Computed values

## TiGe [Cmcm], (001) facet, 12.8 Å thin film
DFT-r2SCAN results
⟨d$_{NN}$⟩: 2.561 angstrom
height difference between the highest and lowest nuclei in the film: 11.43 angstrom
shortest interatomic distance: 2.526 angstrom

## γ-TeO$_2$
WC results
calculated max. energy gap near E$_F$: 2.946 eV
calculated E$_{LUMO}$ − E$_{HOMO}$: 2.946 eV
expt.: TeO2 (amorphous): optical gap 3.79 eV (bulk glass)

## TiPtS$_4$ [P$\bar{3}$m1], neutral Ti on the Pt site, 36-atom supercell
rVV10 results
DOS within ~0.4 eV of E$_F$: 0.267 states/eV per atom

## tetragonal WO$_3$ [P4/nmm], substitutional Pt impurity at the W site, 1 of 8 replaced
DFT-r2SCAN results
remark: doubtful: the moment doesn't fit the electron count, so bands are partly filled on this k-mesh
net magnetic moment of the simulation cell (spin only): 1.778 Bohr magnetons
highest spin moment of any atom: 0.661 Bohr magnetons

## B2 CoGa [Pm-3m], Zr substituting for Ga, 1 in 16
DFT-r2SCAN results
lattice parameter a: 2.876 angstrom
average distance from the dopant site to its 8 nearest neighbors: 2.558 angstrom

## Mg$_2$Cd$_3$S$_4$Se [R3m], substitutional Mn impurity at the Cd site (site 3 of 3), 16.7% Mn doping
DFT (LDA) results
calculated max. energy gap near E$_F$: 0.456 eV
calculated E$_{LUMO}$ − E$_{HOMO}$: 0.456 eV

## InAl$_2$P$_2$As [Cm]
DFT-PBEsol results
enthalpy of formation: -0.4 eV atom⁻¹

## Mg$_2$Cd$_3$Te$_5$ [R3m]
DFT-HSE06 results
calculated band gap E$_g$: 1.9 eV
expt.: Cd0.6Mg0.4Te (alloy, F-43m): band gap 2.35 eV (film, 5 K)

## Ti4CoCu3 [I4mm], (100) surface, 10.7 Å film
DFT (LDA) results
DOS within ~0.2 eV of E$_F$: 0.869 states/eV per atom

## ScTi$_2$Co$_3$ [P4/mmm], neutral Sc-site vacancy, 24-site supercell, all Δμ = 0 relative to the elemental phases
DFT-PBEsol results
defect formation enthalpy ΔH$_f$: 2.8 eV

## ZnSiO3 [Ibam]
r2SCAN+rVV10 results
calculated max. energy gap near E$_F$: 3.950 eV
calculated E$_{LUMO}$ − E$_{HOMO}$: 3.950 eV

## Sr$_2$Ca$_2$MgCdP$_4$ [Cm]
PET-OMat-S (machine-learned potential) results
V/N: 25 Å³ per atom

## Sr$_2$FeNiO$_6$ [Fm$\bar{3}$m], neutral Fe-site vacancy, 40-site supercell, all Δμ = 0 relative to the elemental phases
DFT-HSE06 results
remark: doubtful: it includes the strain energy of another functional's geometry
defect formation enthalpy ΔH$_f$: 10.4 eV

## WMo$_2$NbC$_4$ [Imm2]
DFT-r2SCAN results
V/N: 11 Å³ per atom

## MoN [P6$_3$/mmc]
DFT-r2SCAN results
remark: doubtful: the average over energy may be far from the value at the Fermi level itself, and can even change the other way
DOS within ~0.4 eV of E$_F$: 0.384 states/eV per atom

## Ca$_2$Mg$_3$Zn [R$\bar{3}$m], substitutional In impurity at the Zn site, 1 of 4 replaced
DFT (LDA) results
DOS within ~0.4 eV of E$_F$: 0.644 states/eV per atom

## Sr2AgGa3Al4 [P-4m2], Cd substituting for Ag, 1 in 4
DFT (LDA) results
remark: doubtful: it includes the strain energy of another functional's geometry
substitution energy: 0.2 eV

## Cd$_4$Hg$_2$S$_3$Te$_3$ [Cm]
Stillinger-Weber (force field) results
isotropic shear modulus μ (Hill approximation): 23.17 GPa
isotropic Young's modulus in the Voigt–Reuss–Hill (VRH) scheme: 60.37 GPa
Poisson's ratio (Voigt–Reuss–Hill average): 0.303
longitudinal sound velocity v$_l$ (polycrystalline): 3.600 km s⁻¹
speed of sound (shear waves, polycrystal): 1.914 km s⁻¹
Debye temperature (elastic): 207.0 K

## Heusler NbCo2Al [Fm-3m], Fe substituting for Co, 1 in 16
DFT-r2SCAN results
remark: doubtful
DOS within ~0.4 eV of E$_F$: 0.226 states/eV per atom
spin polarization P close to the Fermi level: 86.75 %
net magnetic moment of the simulation cell (spin only): 15 Bohr magnetons
highest spin moment of any atom: 1.308 Bohr magnetons

## HfZr7N8 [C2/m]
HSE12 results
DOS within ~0.4 eV of E$_F$: 0.272 states/eV per atom

## M'-YTaO4 [P2/c]
AM05 results
calculated max. energy gap near E$_F$: 4.000 eV
calculated E$_{LUMO}$ − E$_{HOMO}$: 4.000 eV
expt.: optical gap 5.1 eV (at an unstated temperature, from absorption and luminescence, on a powder)

## Cd$_5$Zn$_3$S$_6$Te$_2$ [R3m]
DFT-r2SCAN results
lattice parameter a: 4.123 angstrom
length of lattice vector c: 82.41 angstrom

## zircon-type ScVO$_4$, substitutional La impurity at the vanadium site, 25% La doping
DFT-r2SCAN results
net magnetic moment of the simulation cell (spin only): 2 Bohr magnetons
highest spin moment of any atom: 0.853 Bohr magnetons

## Ag$_2$CdSiTe$_4$ [I$\bar{4}$2m], (100) facet, 6.3 Å thin film
DFT-PBEsol results
ionization potential: 5.1 eV

## CaSn2Bi2 [Cmcm], (001) surface, 9.2 Å film
DFT-r2SCAN results
DOS within ~0.2 eV of E$_F$: 0.431 states/eV per atom

## chalcopyrite CdGeP$_2$, substitutional vanadium impurity at the Ge site, 1 of 8 replaced
BEEF-vdW results
remark: doubtful: it includes the strain energy of another functional's geometry
substitution energy: 0.1 eV

## CaMg2S3 [Immm], neutral Cu interstitial, 30-atom cell, from the pure elements
DFT-r2SCAN results
defect formation enthalpy ΔH$_f$: 3.5 eV

## LuIn5C3At6 [P31m]
PET-MAD-S 1.6 (machine-learned potential) results
remark: doubtful: it includes the strain energy of another functional's geometry
enthalpy of mixing ΔH$_{mix}$ from the P$\bar{3}$m1 end members Lu$_2$CAt$_2$ and In$_2$CAt$_2$: -9.110 meV per atom

## NbSi$_{26}$C$_{27}$ [F$\bar{4}$3m]
DFT-r2SCAN results
remark: doubtful
highest spin moment of any atom: 0.027 Bohr magnetons

## FeNa₂O₄Tl [P2/m]
DFT-r2SCAN results
highest spin moment of any atom: 4.053 Bohr magnetons

## ScZrRuGa [P4mm], neutral O interstitial, 32-site supercell, all Δμ = 0 relative to the elemental phases
DFT-PBEsol results
defect formation enthalpy ΔH$_f$: -3.2 eV

## TiSi [Cmcm], neutral O interstitial, 24-atom cell
BEEF-vdW results
DOS within ~0.4 eV of E$_F$: 0.497 states/eV per atom